Calculated properties

When AgCuAl [P3m1] (keeping the PtCuAl lattice) is calculated with PBEsol, the bulk resistivity at room temperature is 6.5 μΩ cm.
We ran r2SCAN on Ag₂HgI₄ [P4̄2m] and found that its unit-cell edge length a is 6.493 Å, its cell length c is 6.374 Å, its volumetric mass density is 5.709 g/cm3 and its mean nearest-neighbor separation is 2.841 Å. Measurements on Ag2HgI4 (P-42m) find a = 6.34, c = 6.34 Å (diffraction). Measurements on Ag2HgI4 (α (tetragonal)) find a density of 6.02 g/cm³.
We ran r2SCAN on HfTaN₂ [P6̄m2] and found that its minimum optical phonon frequency ω_min at the Γ point (imaginary modes negative) is 111.5 cm⁻¹, its ρ_ph(300 K) in the ab plane is 41.44 μΩ cm, its phonon-induced electrical resistivity in the c direction at 300 K is 18.10 μΩ cm, its total EPC strength λ is 0.570 and its electronic mean free path ℓ at 300 K is 5.274 nm.
When CV₂ [P3̄m1] is calculated with LDA (VWN), the electronic DOS in a window of about ±0.2 eV centered on the Fermi energy is 0.561 states/eV per atom and the avg. Fermi velocity v_F is 2.206 10⁵ m/s.
We ran PBEsol on hexagonal WC ((0001) in-plane biaxial strain of +2%) (remark: without LO-TO splitting) and found that its highest optical phonon frequency at Γ is 598 cm⁻¹.
When Al₄As₃P [P4̄3m] is calculated with B3LYP, the calculated VBM–CBM gap is 2.86 eV.
When Mg₂TiSiO₆ [R3] is calculated with rigid-ion Morse (force field), the speed of sound (shear waves, polycrystal) is 4.624 km/s and the Debye temperature Θ_D from the average sound velocity is 716.6 K.
We ran PBEsol on Rb [Im-3m] (at 6 GPa) and found that its bulk elastic modulus is 19 GPa. Measurements on Rb (bcc, Im-3m) at ambient pressure find a bulk modulus of 2.5 GPa.
We ran PBEsol on YP [Fm-3m] and found that its mean atomic volume is 22.0 A^3/atom. Experiment gives it a volume of 22.69 Å³/atom (diffraction).
We ran PET-OMAD-S (machine-learned potential) on ZnTe [F4̄3m] and found that its G_H is 23.45 GPa, its VRH Young's modulus is 60.69 GPa, its c11 is 69.01 GPa, its c12 is 39.19 GPa, its c44 is 31.76 GPa and its Poisson's ratio (Hill) is 0.294. In experiments on it, the shear modulus is 23.5 GPa, the Young's modulus is 61 GPa (literature aggregate value), the C11 is 71.34 GPa (cubic, single crystal, 298 K), the C12 is 40.9 GPa (cubic), the C44 is 31.2 GPa (300 K) and the Poisson's ratio is 0.31.
We ran MACE-MPA-0 (machine-learned potential) on Cu₃Ga₂ [R3̄m] and found that its E_f is -0.01 eV atom⁻¹.
We ran PBE on A15 Nb₃Au and found that its electronic DOS in a window of about ±0.2 eV centered on the Fermi energy is 1.458 states/eV per atom.
When antifluorite Na₂Se ([001] axis strained uniaxially by -1.5%) is calculated with HSE06+D3(BJ), the calculated E_g^dir is 3.031 eV.
We ran HSEsol on 2H-SnS2 [P-3m1] (+2% biaxial strain in the (0001) plane, other dimensions held) and found that its calculated E_g^dir is 2.128 eV. Experimentally, unstrained SnS2 (CdI2 type, P-3m1) has a smallest direct gap of 2.88 eV (single crystal, forbidden direct transitions, optical absorption).
We ran EAM (force field) on Ti₂PtAl [I4/mmm] (remark: doubtful: it relaxed to a cell whose proportions differ from the given one's by over 8%) and found that its minimum optical phonon frequency ω_min at the Γ point (imaginary modes negative) is 125.2 cm⁻¹.
When beta-CoGa is calculated with r2SCAN, the c44 is 125.6 GPa, the Poisson's ratio (Hill) is 0.319, the longitudinal acoustic velocity (polycrystalline average) is 5.815 km/s, the speed of sound (shear waves, polycrystal) is 3.001 km/s and the Debye temperature Θ_D from the average sound velocity is 443.2 K.